Simulation summary

With r²SCAN, we obtain for Lu2MnPt2 (space group C2/c) a calculated density of 13.26 g/cc, a cohesive energy of the solid of 5.68 eV/atom and a DOS at the Fermi level of 0.534 per eV per atom.
With r²SCAN, we obtain for Ta2CrRh (space group Fm-3m) a calculated density of 14.05 g/cc, an energy above the convex hull of competing phases of 146 meV per atom, a cohesive energy of the solid of 6.38 eV/atom and a DOS at the Fermi level of 0.93 per eV per atom.
With PBE against the same mixture, we obtain for Ca(ClO4)2 (space group Fddd) (compare: mixture) a PBE decomposition energy Ed (compound minus competing-phase mixture) of 175 meV per atom.
Calculations on Ca3CoMn6O16 (space group Cm) with r²SCAN yield a magnetic moment per atom of 0.0 μB/atom.
With r²SCAN, we obtain for gallium vanadate (space group I4̄, #82) a ΔHf of -2.3 eV/atom.
With r2SCAN+rVV10, we obtain for In₂BaSiS₆ (space group P1, #1) a calculated density of 3.91 g/cc, an energy above the convex hull of competing phases of 10 meV per atom and a cohesive energy of the solid of 4.25 eV/atom.
Calculations on K₃P₇S₁₉ (space group P2₁, #4) with HSE yield a calculated bandgap energy of 2.9 eV.
With r²SCAN, we obtain for Mn₂BiCaO₆ (space group P2₁/m, #11) a calculated density of 6.81 g/cc, an energy above the convex hull of competing phases of 10 meV per atom, a cohesive energy of the solid of 4.95 eV/atom and a DOS at the Fermi level of 0.15 per eV per atom.
With r2SCAN+rVV10, we obtain for V₃Ti₂Mn₃O₁₂ (space group P1, #1) a calculated density of 4.88 g/cc, an energy above the convex hull of competing phases of 47 meV per atom and a cohesive energy of the solid of 6.14 eV/atom.
With r²SCAN, we obtain for GdMoC2 (space group Pnma) a calculated bandgap energy of 0.0 eV.
With r2SCAN+U, we obtain for CrVO4 (space group Cmm2) a ΔHf of -2.3 eV/atom.
With PBEsol+DMFT at 600 K with a fixed double counting, paramagnetic, we obtain for TiMnPt (space group P4/nmm) (double counting: fixed, kelvin: 600) a charge gap of the paramagnetic DMFT solution of 0.0 eV, a largest dynamically screened local magnetic moment along a single axis in the paramagnetic phase (DMFT) of 3.7 μB and a largest DMFT instantaneous on-site magnetic moment (z component) of 3.79 μB.
With vdW-DF-cx, we obtain for lithium metaborate dihydrate (space group C2, #5) an atomic volume of 8 A^3/atom. In experiments on LiH4BO4 (Pbca), the volume is 7.76 Å³/atom (120 K, diffraction).
With r²SCAN, we obtain for CaCu5-type Fe₅Y a calculated density of 6.80 g/cc, an energy above the convex hull of competing phases of 21 meV per atom, a cohesive energy of the solid of 4.57 eV/atom and a DOS at the Fermi level of 0.81 per eV per atom.
With an optimally tuned hybrid (PBE-based, with a spin-orbit correction), we obtain for PdSi₂Se₅ (space group Cm, #8) a calculated energy difference ΔEg between the smallest direct and fundamental band gaps using the optimally tuned (OT) hybrid of 0.68 eV.
Calculations on TlCu4Br5 (space group P-4m2) with r2SCAN+rVV10 yield an incompressibility of 45 GPa.
Calculations on GaCuNiSc (space group F4̄3m, #216) with GGA-PBE yield an atomic volume of 14 A^3/atom.
Calculations on LiNaGeS₃ (space group Cc, #9) with r2SCAN+rVV10 yield an atomic volume of 21 A^3/atom.
Calculations on CuGaO3 (space group R-3) with r2SCAN+rVV10 yield a maximum local moment m_max of 1.02 μB, a magnetisation μ0M of 0.00 T and an energy of the lowest non-ferromagnetic order relative to the ferromagnetic state of -9 meV per magnetic atom.
With GGA-PBE, we obtain for SnIrHf (space group F4̄3m, #216) a calculated density of 12.56 g/cc, a cohesive energy of the solid of 6.32 eV/atom and a DOS at the Fermi level of 1.33 per eV per atom.
With r²SCAN, we obtain for barium carbonate (space group R3m, #160) (no spin) an atomic volume of 15 A^3/atom. In the lab, BaCO3 (Pnma) shows a volume of 15.22 Å³/atom (diffraction).
Calculations on Bi₅Y₃Se₁₂ (space group Pm, #6) with r2SCAN+rVV10 yield an atomic volume of 29 A^3/atom.
Calculations on NbIrSi (space group F-43m) with HSE yield a calculated lowest direct bandgap of 1.75 eV.
Calculations on CuTlTe (space group Pnma, #62) with r2SCAN+rVV10 yield a modulus of rigidity of 21 GPa and a modulus of elasticity of 56 GPa.